DFT results

SnGe$_3$S$_2$Se$_2$ [Pm], isolated sheet, N = 2 layers by r²SCAN+rVV10 → calculated lowest direct bandgap 1.520 eV
InScYN$_3$(010) slab [Imm2], 4.7 Å thick film by DFT-PBEsol → calculated lowest direct bandgap 1.659 eV
chalcopyrite cadmium tin arsenide(110) slab [I-42d], 8.6 Å thick film by PBEsol+D3(BJ) → calculated lowest direct bandgap 0.736 eV; vs lab value: bulk CdSnAs2 (chalcopyrite, I-42d): band gap = 0.26 eV (0 K)
GaSr$_2$SbO$_6$(100) slab [I4/m], 8.3 Å thick film by WC → calculated lowest direct bandgap 1.112 eV
wurtzite GaN [P63mc], (10-10) surface, 11.2 Å film by HSE06@PBE → calculated lowest direct bandgap 2.663 eV; vs lab value: bulk GaN (wurtzite, P63mc): band gap = 3.5 eV (300 K)
In$_2$TeSe [R3m] by hybrid DFT (HSE06) → calculated lowest direct bandgap 0.701 eV
SnKAs, (10-10)-cut slab, roughly 7 Å in thickness, outermost As sites occupied by Sb by PBE0@PBE → calculated lowest direct bandgap 1.610 eV
Cs$_6$O$_2$ICl(11-20) slab [P-6m2], 8.1 Å thick film by DFT-PBE → calculated lowest direct bandgap 1.405 eV
alpha-Ga2O3 [R-3c] by r²SCAN+D3(BJ) → calculated lowest direct bandgap 3.672 eV; vs lab value: smallest direct gap = 5.3 eV (α (corundum))
Sn$_3$PbO$_4$ [Pmm2], isolated sheet, N = 2 layers by DFT (LDA) → calculated lowest direct bandgap 1.829 eV
zinc silicon nitride(11-20) slab [R3m], 6.2 Å thick film by DFT (LDA) → calculated lowest direct bandgap 1.572 eV
stishovite (silicon dioxide), (110) surface, 15.0 Å thick film by DFT-PBE → calculated lowest direct bandgap 3.864 eV; vs lab value: bulk SiO2 (P42/mnm): optical gap = 8.75 eV (single crystal, 290 K, optical absorption threshold)
InScN$_2$(11-20) slab [R-3m], 9.9 Å thick film by HSEsol → calculated lowest direct bandgap 1.286 eV
diarsenic trisulfide [P-1] by DFT (LDA) → calculated lowest direct bandgap 1.641 eV; vs lab value: As2S3 (phase not stated): smallest direct gap = 2.9 eV (single crystal, 10 K, strong direct-transition edge, optical absorption)
Al$_3$P$_2$As(100) slab [Pmn2$_1$], 3.9 Å thick film by DFT-PBE → calculated lowest direct bandgap 2.311 eV
3R-WS2 [R3m], sheet, 3 layers by DFT-PBEsol → calculated lowest direct bandgap 1.746 eV; vs lab value: bulk WS2 (3R, R3m): smallest direct gap = 2.06 eV (77 K, A exciton transition energy, exciton binding not added)
fluorite cadmium(II) fluoride(110) slab, 7.7 Å thick film by HSE06@PBE → calculated lowest direct bandgap 5.052 eV; vs lab value: bulk CdF2 (Fm-3m): smallest direct gap = 8.7 eV
GaInAsSb(11-20) slab [R3m], 8.8 Å thick film by LAK → calculated lowest direct bandgap 1.169 eV
titanium orthosilicate(100) slab [C2/m], 4.4 Å thick film by DFT (r2SCAN) → calculated lowest direct bandgap 2.005 eV
hafnium dioxide(001) slab [Pbca], 5.0 Å thick film by HSE06@PBE → calculated lowest direct bandgap 4.985 eV; vs lab value: bulk HfO2 (monoclinic, P21/c): smallest direct gap = 5.61 eV (powder, 300 K, diffuse reflectance)
SnGeS$_2$ [Pmc2$_1$] by HSE06@PBE → calculated lowest direct bandgap 1.586 eV
AlGaSb$_2$(11-20) slab [R3m], 10.9 Å thick film by DFT-PBE → calculated lowest direct bandgap 0.749 eV
SnSi5 [Imm2], (010) surface, 5.9 Å film, hydrogen-capped by HSE06@PBE → calculated lowest direct bandgap 1.797 eV
stannic oxide(0001) slab [P3$_1$21], 8.3 Å thick film by HSE06@PBE → calculated lowest direct bandgap 3.464 eV; vs lab value: bulk SnO2 (P42/mnm): band gap = 3.5 eV (approximate)